First-principles data

- Fr5HBr4 [I4/m]: mBEEF atomic volume 50.7 Å³ per atom
- Ti6O [P-31m], (11-20) plane strained biaxially by +2%: PBEsol atomic volume 15.1 Å³ per atom [experiment: unstrained Ti6O (P-31m): volume 15.43 Å³/atom (diffraction)]
- ScAu4 [I4/m], +0.8% uniaxial strain along [110]: HSE06 atomic volume 17.8 Å³ per atom
- ScInSb2S6 [R3m], -3% biaxial strain in the (0001) plane: r2SCAN+rVV10 atomic volume 22.3 Å³ per atom
- Ru3Ta [P63/mmc]: r2SCAN+rVV10 atomic volume 14.4 Å³ per atom
- TiSi3Ge4 [Pm]: r2SCAN atomic volume 20.2 Å³ per atom
- Au3AgTa4Zr4 [I4mm]: PBEsol atomic volume 18.7 Å³ per atom
- iron diarsenide (FeAs2) [Pnnm]: SevenNet-0 (machine-learned potential) atomic volume 15.3 Å³ per atom [experiment: volume 15.24 Å³/atom (diffraction)]
- Au5Cu [Cmmm]: HSE06 atomic volume 16.7 Å³ per atom
- TiSi2-type titanium digermanide: CHGNet 0.3.0 (machine-learned potential) atomic volume 16.2 Å³ per atom [experiment: volume 15.97 Å³/atom (diffraction)]
- Ni5Nb [Cmmm]: PBEsol atomic volume 11.4 Å³ per atom
- ordered Cd0.4Hg0.6S [R3m]: PBEsol+D3(BJ) atomic volume 24.6 Å³ per atom
- Be6S5O [P31m], (0001) plane strained biaxially by +0.8%: PBEsol atomic volume 12.9 Å³ per atom
- Ga2S3 [Imm2], -0.5% biaxial strain in the (001) plane: r2SCAN atomic volume 21.7 Å³ per atom [experiment: unstrained Ga2S3 (Cc): volume 21.34 Å³/atom (294 K, diffraction)]
- MgSiSe3 [R-3]: PBEsol+SOC atomic volume 21.0 Å³ per atom
- Ga4Ni2Y [I4/mmm]: r2SCAN+rVV10 atomic volume 15.0 Å³ per atom
- SnFeRuZr [F-43m]: MACE-MPA-0 (machine-learned potential) atomic volume 16.2 Å³ per atom
- Mo5V3 [P4/mmm], at 12 gigapascals: PBEsol atomic volume 13.7 Å³ per atom
- Ca2SiS4 [Ama2]: PBEsol atomic volume 21.9 Å³ per atom
- cadmium cyanamide (CdCN2) [R-3m], (0001) plane strained biaxially by -0.5%: PBEsol atomic volume 12.9 Å³ per atom [experiment: unstrained CdCN2 (R-3m): volume 13.10 Å³/atom (diffraction)]
- Ga4P2AsSb [P3m1]: r2SCAN atomic volume 22.9 Å³ per atom
- ordered GaP0.25As0.75 [Pmm2]: AM05 atomic volume 22.1 Å³ per atom
- orthorhombic lanthanum tantalate: HSE06 atomic volume 13.7 Å³ per atom [experiment: volume 13.61 Å³/atom (diffraction)]
- CdCa2I6 [P-31m]: r2SCAN+D3(BJ) atomic volume 39.2 Å³ per atom
- ordered Sb2Se0.5Te2.5 [R-3m]: LDA atomic volume 30.4 Å³ per atom
- ZrBaN2 [R-3m]: PBEsol atomic volume 15.6 Å³ per atom
- AlSeCl [P-1]: r2SCAN+D3(BJ) atomic volume 26.1 Å³ per atom
- Sn5S4Te [C2/m]: PET-OMAD-S (machine-learned potential) atomic volume 25.0 Å³ per atom
- Al2ScSi [I4/mmm]: HISS+SOC atomic volume 16.6 Å³ per atom
- ordered In0.75Ga0.25 [Pm-3m]: WC atomic volume 23.5 Å³ per atom
- BiAg3S4 [C2/m]: MACE-MPA-0 (machine-learned potential) atomic volume 21.3 Å³ per atom
- PtPdTi2Ge2 [P-4m2]: PET-OMat-S (machine-learned potential) atomic volume 17.8 Å³ per atom